Simulation summary

We ran r2SCAN+D4 on Ru3Sn7 [Im-3m] and found that its volume is 20.6 Å^3/atom. When Ru3Sn7 (Im-3m) is measured, the volume is 20.46 Å³/atom (293 K, diffraction).
When Bi3(TeO6)(BO3) [P63] is calculated with SCAN, the cell parameter a is 8.781 Å and the lattice constant c is 5.843 Å. Experiment gives it a = 8.751, c = 5.898 Å (293 K, diffraction).
We ran r2SCANh on orthorhombic cesium lead bromide [Pnma] and found that its computed lowest direct bandgap is 2.87 eV.
We ran revPBE on Mo3Sb7 [Im-3m] and found that its formation energy per atom is 0.02 eV per atom.
We ran r2SCAN+rVV10 on B2 nickel monoaluminide [Pm3̄m] and found that its shear modulus of a randomly oriented polycrystal is 86.7 GPa, its Young's modulus of a randomly oriented polycrystal is 224 GPa, its Poisson's ratio (polycrystalline average) is 0.293, its single-crystal elastic constant C11 is 238 GPa, its single-crystal elastic constant C12 is 152 GPa and its single-crystal elastic constant C13 is 152 GPa. Measurements on it find a shear modulus of 70 GPa (single crystal, aggregate average of measured single-crystal constants), a Young's modulus of 188 GPa (B2, polycrystal, 298 K, stoichiometric), a Poisson's ratio of 0.307, a C11 of 212 GPa and a C12 of 143 GPa (B2, single crystal, 298 K).
We ran r2SCANh on zircon-type ytterbium orthovanadate and found that its spin magnetic moment μ_S on the ytterbium atom is 0.99 μB.
When gamma'-Bi₂MoO₆ is calculated with HSE06+D3 (remark: D3 may have made this false), the computed lowest direct bandgap is 3.63 eV.
When tetragonal CsAuCl₃ perovskite [I4/mmm] is calculated with DFT (r2SCAN), the cohesion energy is 2.87 eV per atom.
We ran DFT (PBE) on α-Sm [R-3m] and found that its longitudinal velocity of sound is 3.02 km s⁻¹, its shear wave velocity is 1.76 km s⁻¹ and its Debye temperature (Θ_D) is 179 K. In the lab, it shows a longitudinal speed of sound of 2.875 km/s (293 K), a transverse speed of sound of 1.618 km/s (293 K) and a Debye temperature of 147 K (calorimetric).
We ran vdW-DF-cx on B20 MnSi [P213] and found that its volume is 11.3 Å^3/atom. In experiments on it, the volume is 11.82 Å³/atom (diffraction).
We ran DFT (PBE) on UAs2 [P4/nmm] (remark: in its own antiferromagnetic order) and found that its magnetization M is 0.00 Bohr magnetons per atom.
We ran BEEF-vdW on filled skutterudite CaFe₄Sb₁₂ and found that its magnetization M is 0.12 Bohr magnetons per atom.
We ran r2SCANh on rhombohedral bismuth telluride [R3̄m] and found that its formation energy per atom is -0.27 eV per atom. As measured, it has a formation enthalpy of -77.4 kJ/mol (298 K).
We ran MS2 on orthorhombic PrNi [Cmcm] and found that its formation energy per atom is -0.19 eV per atom. When PrNi (Cmcm) is measured, the formation enthalpy is -0.2912 eV/atom (powder, high-temperature direct synthesis calorimetry).
When Ruddlesden–Popper Sr₃Ti₂O₇ is calculated with HSEsol, the computed bandgap energy is 3.46 eV. Experimentally, it has a band gap of 3.2 eV (layered perovskite).
When monoclinic cesium bismuth telluride (CsBi₄Te₆) [C2/m] is calculated with optB88-vdW, the volume is 37.9 Å^3/atom. Experimentally, it has a volume of 36.49 Å³/atom (293 K, diffraction).
We ran revTPSS on monoclinic potassium tungstate (K₂WO₄) [C2/m] and found that its formation energy per atom is -2.15 eV per atom. When K2WO4 (C2/m) is measured, the formation enthalpy is -1580 kJ/mol (monoclinic).
We ran r2SCANh on monoclinic KInSe₂ [C2/c] (geometry optimized at the r²SCAN+rVV10 level) and found that its computed lowest direct bandgap is 2.64 eV. Measurements on KInSe2 (C2/c) find a band gap of 2.71 eV (film, UV/visible spectroscopy).
When cubic perovskite potassium manganese fluoride [Pm3̄m] is calculated with DFT (PBEsol), the shear modulus of a randomly oriented polycrystal is 28.3 GPa, the Young's modulus of a randomly oriented polycrystal is 74.7 GPa, the Poisson's ratio (polycrystalline average) is 0.321, the single-crystal elastic constant C11 is 120 GPa, the single-crystal elastic constant C12 is 44.1 GPa and the single-crystal elastic constant C13 is 44.1 GPa. In experiments on it, the shear modulus is 30.96 GPa (cubic perovskite, 298 K, Hill average of single-crystal elastic constants, ultrasonic pulse), the Poisson's ratio is 0.294 (perovskite, single crystal, 298 K, Hill average of single-crystal constants, ultrasonic pulse), the C11 is 114.6 GPa (perovskite, single crystal, 298 K, Brillouin light scattering) and the C12 is 39.7 GPa (perovskite, 293 K, sound velocity).
When Zn2MoO4(TeO3) [P21] is calculated with HSEsol, the volume is 13.9 Å^3/atom. Measurements on it find a volume of 14.14 Å³/atom (293 K, diffraction).
When monoclinic hexavanadium tridecaoxide (V₆O₁₃) [C2/m] is calculated with LAK, the volume is 11.7 Å^3/atom. In the lab, it shows a volume of 11.49 Å³/atom (diffraction).
When xenotime erbium phosphate is calculated with HSE06+D3, the volume is 11.4 Å^3/atom. When it is measured, the volume is 11.73 Å³/atom (diffraction).
When EuIrGe3 [I4mm] is calculated with BLYP (remark: in its own antiferromagnetic order), the magnetization M is 0.00 Bohr magnetons per atom. Experiment gives it a saturation moment per atom of 1.4 μB (single crystal, in a saturating field, high-field magnetization).
When orthorhombic Fe₄O₅ [Cmcm] is calculated with DFT-LDA, the cell parameter a is 2.660 Å, the lattice parameter b is 9.518 Å and the lattice constant c is 12.367 Å. Measurements on Fe4O5 (Cmcm) find a = 2.896, b = 9.822, c = 12.581 Å (diffraction, on the paper's own axes).